Simulation summary

BiMg2AlO6 [C2/m] was studied in r²SCAN, where its mass per unit volume equals 5.57 g/cm³, its decomposition energy (negative if stable) equals 237 meV per atom and its E_coh equals 4.76 eV per atom.
intermetallic MgCd₂In₂ [I4/mmm] was studied in r²SCAN, where its calculated band gap E_g equals 0.00 eV.
vanadium molybdenum boride (VMoB₂) [Amm2] was studied in r²SCAN, where its rigidity modulus equals 224 GPa and its Young's modulus E equals 542 GPa.
nickel aluminum silicide (Ni₂AlSi) [I4/mmm] was studied in GGA-PBE, where its average volume per atom equals 11.5 Å^3/atom.
intermetallic LuPb [Pm3̄m] was studied in r²SCAN, where its calculated band gap E_g equals 0.00 eV.
Cr2OS2 [P4/mmm] was studied in GGA-PBE, where its E_f equals -1.01 eV per atom.
intermetallic KPd₂In₃ [R3̄m] was studied in r²SCAN+rVV10, where its E_f equals -0.38 eV per atom.
Sc₄S₆O₂₃ [P1] (gap: HSE06, wavelength: 589, thickness: 500) was studied in r²SCAN with independent particles and HSE06's gap, where its variation of the optical absorption onset with polarisation equals 0.03 eV, its absorption coefficient at 589 nm equals 0.00 per μm, its IPA optical dielectric constant equals 2.60 and its V-number equals 46.3.
rubidium iron fluoride (RbFeF₃) [P4/mmm] was studied in r²SCAN, where its magnetic moment per atom equals 0.00 Bohr magnetons per atom. When RbFeF3 (phase not stated) is measured, the saturation moment per atom is 0.103 μB (1.46 K, weak spontaneous moment).
Within HSE, rock-salt zinc(II) sulfide is found to have a magnetic moment per atom of 0.00 Bohr magnetons per atom.
rubidium nickel sulfide (RbNi₂S₂) [I4/mmm] was studied in r²SCAN (remark: the magnetic order is undecided), where its magnetic moment per atom equals 0.58 Bohr magnetons per atom.
Within r²SCAN+rVV10, calcium nickel oxide (CaNi₃O₆) [Cmcm] is found to have a maximum local magnetic moment of 1.59 μ_B, a saturation magnetisation μ_0M_s of 0.00 T and a ferromagnetic stabilization energy relative to the lowest competing magnetic order of -8 meV per magnetic atom.
TlAlSe2 [I4/mcm] was studied in r²SCAN+rVV10, where its E_f equals -0.88 eV per atom.
Lu3Co9In2 [Cmmm] was studied in r²SCAN (remark: the magnetic order is undecided), where its maximum local magnetic moment equals 1.85 μ_B, its saturation magnetisation μ_0M_s equals 0.75 T, its unsigned degree of spin polarisation at E_F equals 44 % and its ferromagnetic stabilization energy relative to the lowest competing magnetic order equals 1 meV per magnetic atom.
copper iron disulfide [P4₁2₁2] was studied in r²SCAN, where its magnetic moment per atom equals 0.00 Bohr magnetons per atom.
Within r²SCAN+U, Cs2NaCrCl6 [Fm-3m] is found to have a calculated band gap E_g of 2.83 eV.
intermetallic Mg₂RhGa [F4̄3m] was studied in r²SCAN, where its calculated band gap E_g equals 0.00 eV.
Within HSE, scandium rhodium sulfide (ScRhS₃) [C2/m] is found to have a calculated band gap E_g of 2.06 eV.
Within r²SCAN, intermetallic TaFe₄Al₈ [I4/mmm] is found to have a maximum local magnetic moment of 1.89 μ_B, a saturation magnetisation μ_0M_s of 0.44 T, an unsigned degree of spin polarisation at E_F of 5 % and a ferromagnetic stabilization energy relative to the lowest competing magnetic order of 21 meV per magnetic atom.
Within r²SCAN, ordered Ba₀.₅Ca₀.₅CO₃ [P6₃/m] is found to have an average volume per atom of 14.3 Å^3/atom. As measured, Ba0.5Ca0.5CO3 (P21) has a volume of 13.45 Å³/atom (diffraction).
HfOsP [Pnma] was studied in r²SCAN, where its mass per unit volume equals 14.69 g/cm³, its decomposition energy (negative if stable) equals -8 meV per atom, its E_coh equals 6.92 eV per atom and its D(E_F) equals 0.47 per eV per atom.
Within DD-r²SCANH with spin-orbit coupling, lithium zinc titanium oxide (Li₂ZnTiO₄) [I4̄] is found to have a calculated band gap E_g of 7.37 eV.
intermetallic Rb₂Pt₂Pb [Ibam] was studied in r²SCAN, where its E_f equals 0.01 eV per atom.
intermetallic BaGaSn [I4₁md] was studied in r²SCAN, where its E_f equals -0.61 eV per atom.
Within r²SCAN, RbAu3Se2 [P-3m1] is found to have an E_f of -0.50 eV per atom.
Within r²SCAN, yttrium iron silicide (Y₂Fe₃Si) [P6₃/mmc] is found to have a calculated band gap E_g of 0.00 eV.
Within r²SCAN+U, lead manganite [P6₃mc] is found to have a mass per unit volume of 7.46 g/cm³ and a decomposition energy (negative if stable) of 88 meV per atom.
Within r²SCAN, the (114) surface of ZrPd2Si2 [I4/mmm] is found to have a specific surface energy of 1.67 J/m².
Within HSE, γ-magnesium dihydride [Pbcn] is found to have an average volume per atom of 9.9 Å^3/atom. Measurements on MgH2 (P42/mnm) find a volume of 10.27 Å³/atom (diffraction).
sodium palladium oxide (Na₂Pd₅O₁₁) [Cm] was studied in the learned potential PET-MAD, at its own relaxed structure and not DFT's, where its MLIP-relaxed volume equals 14.06 Å^3/atom, its MLIP formation energy (MLIP-relaxed structures) equals -0.694 eV per atom and its ML-potential decomposition energy (negative if stable, all structures relaxed with the same potential) equals 65 meV per atom.
Within r²SCAN, rubidium aluminum fluoride (Rb₃AlF₆) [Fm3̄m] is found to have a r2SCAN-calculated ε_inf of 2.00.
scandium indium sulfide (ScInS₂) [R3̄m] was studied in r²SCAN+rVV10, where its E_f equals -1.51 eV per atom.